DFT results

- PtPdZnGa (space group P4mm): r2SCAN D(E) averaged from about 0.2 eV below to about 0.2 eV above EF 0.262 states/eV per atom, mean carrier speed at the Fermi energy 8.802 10⁵ m/s, GH 52.10 GPa, aggregate Young's modulus Y (VRH) 142.3 GPa, elastic stiffness c11 271.4 GPa, elastic stiffness c12 111.2 GPa
- MgZr3Ir2NiGa2 (space group Amm2): HSE03+SOC atomic volume 17 Å^3/atom
- K3Zn2F7 (space group I4/mmm): PBEsol ΔHf -2.6 eV per atom
- Mg3Lu4Ga (space group P4/mmm): PBEsol D(E) averaged from about 0.2 eV below to about 0.2 eV above EF 0.841 states/eV per atom
- PSF3 (space group Pmn2_1): vdW-DF-cx computed E_gap 5.2 eV
- LiVPtZn (space group F-43m): LDA compression modulus 170 GPa
- ZnP2 (space group R3m), (11-20) in-plane biaxial strain of -1%: LDA atomic volume 15 Å^3/atom [expt.: unstrained ZnP2 (P43212): volume = 19.82 Å³/atom (diffraction)]
- Ga4AlInN6 (space group Cmmm), -0.8% uniaxial strain along [001]: GW (G₀W₀@r2SCAN) computed Eg (direct) 2.463 eV
- TaRuCoNi (space group Pmmm): SOGGA atomic volume 13 Å^3/atom
- Au2Cu2O3 (space group I4_1/amd): MACE-MPA-0 (machine-learned potential) frequency of the lowest Γ-point optical mode (negative values denote imaginary frequencies) 41.76 1/cm
- SnSi5 (space group C222): PBEsol0 computed E_gap 1.4 eV
- Mg3BN3 (space group P4/mmm), (100) in-plane biaxial strain of +1.5%: LDA computed E_gap 0.3 eV